DFT results

wurtzite InSb (space group P63mc) by PBE → V/N 36.5 A^3/atom; vs experiment: InSb (F-43m): volume 34.12 Å³/atom (diffraction)
HfN2Ti (space group Pmmn), biaxial ε_∥ = +3%, (001) plane by PBEsol → largest Ti–ligand distance in the first coordination shell 2.251 Å, lattice strain perpendicular to the (001) planes -1.846 %
SrCa6Cd (space group P4/mmm) by PBEsol → lattice parameter a 5.615 Å, c 9.523 Å, mass per unit volume 2.436 g/cm^3, average nearest-neighbour interatomic distance 3.575 Å, shortest Cd–X distance (X in the first shell) 3.458 Å, largest Cd–ligand distance in the first coordination shell 3.458 Å
AsCdPd5 (space group P4/mmm) by PBEsol → DOS within ~0.2 eV of E_F 0.374 states/eV per atom